[WC] rocksalt HfC, +1.5% uniaxial strain along [001]: density of states within about 0.2 eV of the Fermi level = 0.145 states/eV per atom
[DFT-LDA] cubic Ga4P3N [P-43m, no. 215] (remark: doubtful): density of states within about 0.2 eV of the Fermi level = 0.028 states/eV per atom
[r2SCAN meta-GGA] lautite (CuAsS), +2% biaxial strain in the (001) plane: longest distance from Cu to its first shell of neighbours = 2.395 Å, strain normal to the (001) plane = -2.256 %
[rVV10+U] rhombohedral InBiCr2O6 (indium bismuth chromium oxide) [R3, no. 146]: electron effective mass = 1.98 electron masses
[WC] cubic LiCaTiH6 (lithium calcium titanium hydride) [F-43m, no. 216], on the lattice of LiSrTiH6: magnetic moment = 0.11 μB per atom
[PBE+U] cubic Gd2RuMnO6 (gadolinium ruthenium manganese oxide) [Fm-3m, no. 225], on the lattice of La2RuMnO6: theoretical band gap = 0.00 eV
[DFT (PBEsol)] orthorhombic AlSb (aluminum antimonide) [Pmmn, no. 59], +1.6% biaxial strain in the (100) plane (remark: without LO-TO splitting): highest zone-center phonon = 204 cm⁻¹; vs lab value: unstrained AlSb (F-43m): highest zone-centre phonon 319 cm⁻¹ (infrared reststrahlen reflectivity)
[DFT (PBEsol)] tetragonal CsInCl4 (cesium indium chloride) [P42/nmc, no. 137], -1.5% biaxial strain in the (001) plane: lattice constant a = 7.079 Å, lattice constant c = 8.802 Å, density = 2.933 g/cm³, mean distance to the nearest neighbour = 2.562 Å, shortest distance from Cs to its first shell of neighbours = 3.554 Å, longest distance from Cs to its first shell of neighbours = 3.554 Å